DFT results

Task: estimate the PET-OMat-S+D3(BJ) (machine-learned potential) result for Be2Cd2HgSe5 in No. 160.
Answer: wavenumber of the lowest-lying optical phonon at the Brillouin zone centre (negative if imaginary) 12.42 cm^-1

Q: What does LDA give for ordered SiS0.5Se1.5 in No. 5 (remark: without LO-TO splitting)?
A: The top zone-centre optical mode is 507 cm^-1.

Q: What does GGA-PBEsol give for Hf2PbN in No. 194?
A: The formation energy from the elements is -0.98 eV per atom.

Q: What does optPBE-vdW give for TeSe2 in No. 12 (+1% uniaxial strain along [001])?
A: The strain energy is 0.349 meV per atom and the longitudinal stress in uniaxial tension (+) or compression (−) is 0.381 GPa.

Q: What does RS-DDH give for RbI2 in C2/m (on the lattice of CsI2)?
A: The calculated band gap is 3.38 eV.

Q: What does optB86b-vdW give for Sb2Se2Te in No. 160 (-3% uniaxial strain along [0001])?
A: The volume is 28.3 Å3/atom.
As measured, unstrained Sb2Se2Te (R3m) has a volume of 28.79 Å³/atom (diffraction).

Q: What does r2SCAN+D3(BJ) give for Ba2SeH2 in No. 139 (+1% biaxial strain in the (100) plane)?
A: The calculated min. direct gap is 2.440 eV.

Task: estimate the AM05 result for SrIrRhSe6 in No. 149.
Answer: formation energy from the elements -0.50 eV per atom

Task: estimate the GGA-PBEsol result for Ba2YK5S6 in C2/m.
Answer: volume 33.5 Å3/atom

Q: What does r²SCAN give for TaPtRhZn in I-4m2 (remark: doubtful)?
A: The ħω_p (directional average) is 2.684 eV, the ab-plane unscreened plasma frequency is 2.179 eV, the orientationally averaged ρλ figure of merit is 33.94 10⁻¹⁶ Ω m² and the bulk resistivity × MFP, basal plane is 48.25 10⁻¹⁶ Ω m².

Task: estimate the r²SCAN result for MgPbC4N4S4 in No. 82.
Answer: volume 20.3 Å3/atom

Task: estimate the r²SCAN result for ReOs in No. 51.
Answer: volumetric mass density 21.80 g cm⁻³, average nearest-neighbor distance 2.694 Å, Re–neighbour distance averaged over the 12 closest atoms 2.725 Å and Os–neighbour distance averaged over the 12 closest atoms 2.729 Å

Task: estimate the r2SCAN+SOC result for Nb3MoAl2C2 in No. 156.
Answer: volume 14.2 Å3/atom

Q: What does MACE-MPA-0 (machine-learned potential) give for Ag2HfSe3 in No. 44?
A: The arithmetic mean of the Voigt and Reuss shear moduli is 8.30 GPa, the isotropic Young's modulus in the Voigt–Reuss–Hill (VRH) scheme is 23.17 GPa, the Voigt-Reuss-Hill Poisson ratio ν_VRH is 0.395, the v_L (polycrystal) is 2.801 km/s, the transverse acoustic velocity v_T in polycrystalline form is 1.167 km/s and the elastic-constant Debye temperature T_D is 128.4 K.

Task: estimate the r²SCAN result for Cu2HgGeTe2SSe in No. 8 (+2.4% uniaxial strain along [001]).
Answer: volume 25.3 Å3/atom

Task: estimate the EAM (force field) result for Ni3PtAu4 in No. 166.
Answer: elastic-constant Debye temperature T_D 218.7 K